First-principles data

According to GGA-PBE, a two-dimensional structure of ordered GaSe0.5S0.5 has a calculated smallest direct gap of 2.144 eV.
At the PBE0@PBE level, alpha-cristobalite GeO2 [P41212] (uniaxially strained by +1% along [110], zero transverse strain) shows a calculated band gap of 6.07 eV. In experiments on unstrained GeO2 (rutile, P42/mnm), the band gap is 4.68 eV (10 K, optical absorption).
According to PBE+D3(BJ), BiLiO2 [P4mm] (biaxial ε_∥ = +1.5%, (100) plane) (remark: doubtful: the cell's symmetry or starting geometry may have kept it from a lower structure) has an energy relative to the unstrained cell of 0.006 meV/atom and a mean in-plane stress, positive in tension of 0.144 GPa.
According to GGA-PBE, HfN6Nb3Ti2 [C2/m] (under uniaxial strain of -2% in the [001] direction) has a density of states within about 0.4 eV of the Fermi level of 0.414 states/eV per atom.
According to PBE+U, BiCoFe2O6 [P21/c] has a lattice constant a of 5.217 Å, a lattice constant b of 5.327 Å, a lattice constant c of 9.838 Å and a β of the conventional cell of 117.2 °.
According to GGA-PBE, rutile NbO2 [P42/mnm] has an elastic constant C33 of 334.2 GPa, an elastic constant C44 of 93.67 GPa, a Poisson's ratio (Hill average) of 0.316, a longitudinal speed of sound in a polycrystal of 7.972 km/s, a transverse speed of sound in a polycrystal of 4.136 km/s and an elastic Debye temperature of 601.8 K. In the lab, NbO2 (low-temperature phase (distorted rutile), I41/a) shows a Debye temperature of 596 K (from elastic constants). In the lab, NbO2 (tetragonal, I41/a) shows a Poisson's ratio of 0.319 (296 K, Hill average from single-crystal constants, ultrasonic pulse), a longitudinal speed of sound of 7.877 km/s (298 K, Hill average from single-crystal constants, ultrasonic pulse) and a transverse speed of sound of 4.041 km/s (296 K, Hill average from single-crystal constants, ultrasonic pulse).
According to GGA-PBEsol, β-O7Si2Y2 has a shear modulus (Hill average) of 59.34 GPa, a Young's modulus (Hill average) of 156.6 GPa, a Poisson's ratio (Hill average) of 0.320, a longitudinal speed of sound in a polycrystal of 7.447 km/s and a transverse speed of sound in a polycrystal of 3.836 km/s. Experiment gives O7Si2Y2 (C2/m) a shear modulus of 65 GPa, a Young's modulus of 188 GPa (beta (type C), ceramic, 300 K, nanoindentation) and a Poisson's ratio of 0.32.
At the PET-MAD-S 1.6 (machine-learned potential) level, Ge2SiSn3 [Cm] shows a volume of 28.3 Å³ per atom.